First-principles data

- tetragonal CdCuAgSiSe₄ (I-4): HSE06 hybrid DFT calculated Eg^dir 1.404 eV
- tetragonal MgGeP₂ (P-4m2), -1.5% uniaxial strain along [100]: EV93 calculated Eg^dir 0.705 eV [lab value: unstrained MgGeP2 (sphalerite, F-43m): band gap 2.0 eV]
- chalcopyrite GaAgS₂ (I-42d), -4.5% biaxial strain in the (001) plane: GLLB-SC calculated Eg^dir 2.329 eV [lab value: unstrained GaAgS2 (I-42d): band gap 2.73 eV]
- rhombohedral CaSrNH (R3m): r2SCAN-L calculated Eg^dir 1.984 eV
- rhombohedral Zn₃CdSe₄ (R3m), +1.2% biaxial strain in the (11-20) plane: GW (G0W0@r2SCAN) calculated Eg^dir 1.865 eV [lab value: Zn3CdSe4 (alloy, F-43m): band gap 2.46 eV (film, 15 K, photoluminescence)]
- trigonal ZnBa₂F₆ (P-3m1), -0.75% uniaxial strain along [0001]: BLYP calculated Eg^dir 6.062 eV
- cubic Na₃SeO₄H (P-43m): DFT (PBEsol) calculated Eg^dir 2.669 eV
- rhombohedral Al₂BiLaO₆ (R3), +1% biaxial strain in the (0001) plane: WC calculated Eg^dir 3.368 eV
- orthorhombic Be₂CdS₂Se (Imm2), +1.6% uniaxial strain along [100]: HSE06 hybrid DFT calculated Eg^dir 2.819 eV
- monoclinic Ge₃STe₂ (Cm): HSE06 hybrid DFT calculated Eg^dir 1.109 eV
- orthorhombic Ga₅P₃As₂ (Imm2): HSE06 hybrid DFT calculated Eg^dir 2.124 eV [lab value: GaP0.6As0.4 (alloy, F-43m): smallest direct gap 2.16 eV (polycrystal, 1e+17 carriers per cm³, 300 K, electroreflectance)]
- tetragonal Zn₂GeTe₄ (I-42m), +1.5% uniaxial strain along [100], other dimensions held: DFT (PBEsol) calculated Eg^dir 0.765 eV
- monoclinic In₂Cu₂MgS₅ (Cm), +4.5% biaxial strain in the (010) plane: HSE06 hybrid DFT calculated Eg^dir 0.997 eV, ΔE vs. the undeformed cell 30.27 meV per atom, average in-plane stress (σxx + σyy)/2 (tensile > 0) 4.709 GPa
- hexagonal Li₆AsBi (P-6m2): HSEsol calculated Eg^dir 1.599 eV
- TaNO (C2/m), -2.4% biaxial strain in the (001) plane, other dimensions held: HSE06 hybrid DFT calculated Eg^dir 3.738 eV [lab value: unstrained TaNO (C2/m): smallest direct gap 2.59 eV (powder, optical)]
- monoclinic SnZnCu₂SeTe₃ (Cm), +2% biaxial strain in the (001) plane: HSE06 hybrid DFT (remark: doubtful) calculated Eg^dir 0.506 eV
- orthorhombic GaInB₂N₄ (Amm2), +1.2% uniaxial strain along [010]: HSE06 hybrid DFT calculated Eg^dir 3.165 eV
- VInO₄-III, -0.75% biaxial strain in the (100) plane: DD-r2SCANH calculated Eg^dir 5.869 eV
- monoclinic ThRb₂Br₂I₄ (C2/m), on the lattice of Cs2ThBr2I4: r2SCAN+D3(BJ)-ATM+SOC calculated Eg^dir 3.475 eV
- orthorhombic SiC (Imm2), +2.25% biaxial strain in the (010) plane: WC calculated Eg^dir 1.574 eV [lab value: unstrained SiC (cubic, F-43m): smallest direct gap 6.0 eV (300 K)]
- rhombohedral NaAsSe₂ (R-3m): HSE06 hybrid DFT calculated Eg^dir 1.859 eV [lab value: NaAsSe2 (gamma, monoclinic Pc): band gap 1.87 eV (powder, 300 K, diffuse reflectance)]
- tetragonal HfMgN₂ (I4₁/amd): HSE06 hybrid DFT calculated Eg^dir 1.805 eV
- monoclinic BiSbTe₃ (P2₁/m): WC calculated Eg^dir 0.680 eV
- rhombohedral TeSe₂ (R-3m): CAM-B3LYP calculated Eg^dir 2.432 eV
- tetragonal In₃PSb₂ (I-4m2): M06-SX calculated Eg^dir 0.356 eV
- monoclinic BiHgZn₂I₃ (Pm): HSE06 hybrid DFT calculated Eg^dir 0.308 eV, directionally averaged hole effective mass (harmonic mean) 0.088 m₀
- orthorhombic Lu₄PbBaO₈ (Amm2), -1.5% biaxial strain in the (001) plane: DD-PBE0+SOC calculated Eg^dir 4.489 eV
- trigonal CsGeP (P3m1): QSGW calculated Eg^dir 1.028 eV
- orthorhombic TaLi₃Se₂Te₂ (Cmm2), +0.75% uniaxial strain along [010]: HSE06 hybrid DFT calculated Eg^dir 3.131 eV
- tetragonal ZnCa₂O₂ClBr (I4mm), on the lattice of Sr2ZnO2ClBr: HISS calculated Eg^dir 5.568 eV
- rhombohedral LaNa₂KI₆ (R3): PBE0 calculated Eg^dir 5.340 eV
- cubic PbSe₂ (Pa-3), -1.2% biaxial strain in the (111) plane: HSE06 hybrid DFT calculated Eg^dir 1.170 eV, ΔE vs. the undeformed cell 0.936 meV per atom, average in-plane stress (σxx + σyy)/2 (tensile > 0) -0.393 GPa